DFT results

lanthanum gallium garnet (Ia-3d, no. 230) by hybrid DFT (HSE06) => calculated minimum direct band gap 4.77 eV, mass density 6.28 g/cm³, energy relative to competing phases -10 meV per atom
ordered SrSe0.75S0.25 (R-3m, no. 166) by hybrid DFT (HSE06) => calculated minimum direct band gap 3.70 eV
BiSbTe3 (R3m, no. 160) by hybrid DFT (HSE06) => calculated minimum direct band gap 0.65 eV
SrW2O6 (C2/m, no. 12) by hybrid DFT (HSE06) => calculated minimum direct band gap 2.62 eV, mass density 7.27 g/cm³, energy relative to competing phases 50 meV per atom
K2Ce2S5 (Cmce) by hybrid DFT (HSE06) => calculated minimum direct band gap 1.46 eV
pseudobrookite-type Ga2TiO5 by hybrid DFT (HSE06) => calculated minimum direct band gap 4.73 eV, calculated SOC-corrected band gap 4.65 eV
columbite calcium metaniobate by hybrid DFT (HSE06) => calculated minimum direct band gap 5.54 eV, calculated SOC-corrected band gap 5.46 eV, mass density 4.71 g/cm³, energy relative to competing phases -34 meV per atom [experiment: density 4.7 g/cm³ (orthorhombic, single crystal, directly measured, not X-ray, direct density measurement)]
rutile SnO2 (P42/mnm) by hybrid DFT (HSE06) => calculated minimum direct band gap 2.93 eV, mass density 6.94 g/cm³, energy relative to competing phases -458 meV per atom [experiment: band gap 3.6 eV (n-type), density 6.95 g/cm³ (cassiterite, single crystal)]
rubidium hexafluorogermanate (P63mc, no. 186) by r2SCAN+rVV10 => calculated minimum direct band gap 7.32 eV
CuMg2InSe4 (Pmn21, no. 31) by hybrid DFT (HSE06) => calculated minimum direct band gap 1.94 eV, calculated SOC-corrected band gap 1.88 eV, mass density 4.38 g/cm³, energy relative to competing phases 14 meV per atom
ScInS3 (Cmc21, no. 36) by HSEsol => calculated minimum direct band gap 2.84 eV, calculated SOC-corrected band gap 2.74 eV, mass density 3.64 g/cm³, energy relative to competing phases 45 meV per atom
corundum-type indium oxide by hybrid DFT (HSE06) => calculated minimum direct band gap 2.74 eV [experiment: In2O3 (Ia-3): optical gap 3.7 eV]
Lu2Se2S (Immm) by HSE06+D3 => calculated minimum direct band gap 2.12 eV, mass density 7.24 g/cm³, energy relative to competing phases 39 meV per atom
La3InO6 (Cmc21, no. 36) by DFT (r2SCAN) => calculated minimum direct band gap 3.39 eV
Pr2PdO4 (I4/mmm, no. 139) by hybrid DFT (HSE06) (remark: 4f levels left out) => calculated minimum direct band gap 1.29 eV
Ba2AgTeO6 (I4/m, no. 87) by hybrid DFT (HSE06) => calculated minimum direct band gap 1.61 eV
CuBe2GaS4 (I-42m) by hybrid DFT (HSE06) => calculated minimum direct band gap 3.56 eV
wurtz-stannite Cu2MgSiSe4 by hybrid DFT (HSE06) => calculated minimum direct band gap 2.11 eV, calculated SOC-corrected band gap 2.08 eV, mass density 4.61 g/cm³, energy relative to competing phases -16 meV per atom [experiment: density 4.676 g/cm³ (orthorhombic, single crystal, calculated from X-ray cell)]
NaSr4B3N6 (Im-3m, no. 229) by hybrid DFT (HSE06) => calculated minimum direct band gap 4.00 eV
Ga3O3(AsO4) (R3m, no. 160) by DFT (r2SCAN) => calculated minimum direct band gap 3.53 eV
ordered ZrSe1.5S1.5 (Pm, no. 6) by hybrid DFT (HSE06) => calculated minimum direct band gap 1.34 eV
lithium chromate (Pmn21, no. 31) by hybrid DFT (HSE06) => calculated minimum direct band gap 4.52 eV
SrTe3O8 (C2/c, no. 15) by hybrid DFT (HSE06) => calculated minimum direct band gap 4.08 eV, calculated SOC-corrected band gap 4.00 eV, mass density 5.64 g/cm³, energy relative to competing phases -8 meV per atom
Ba5In4Te4S7 (Imm2, no. 44) by hybrid DFT (HSE06) => calculated minimum direct band gap 2.09 eV, mass density 4.84 g/cm³, energy relative to competing phases -9 meV per atom [experiment: band gap 2.13 eV (optical absorption edge)]